Calculated properties

r²SCAN+D3(BJ)-ATM run on monoclinic Si2N2O (disilicon dinitride oxide) in Cc, No. 9 finished: atomic volume = 11.1 Å^3/atom; vs observed: Si2N2O (Cmc21): volume 11.82 Å³/atom (diffraction)
HSE03 run on orthorhombic Rh2Ni2Mg3In in Fmmm, No. 69, under biaxial strain of +3% in the (100) plane finished: atomic volume = 15.2 Å^3/atom
PET-MAD-S 1.6+D3(BJ) (machine-learned potential) run on RuO4 in I-42m, at 1.5 GPa finished: atomic volume = 14.2 Å^3/atom
PBEsol run on monoclinic AsB3O6 in C2, No. 5 finished: atomic volume = 10.9 Å^3/atom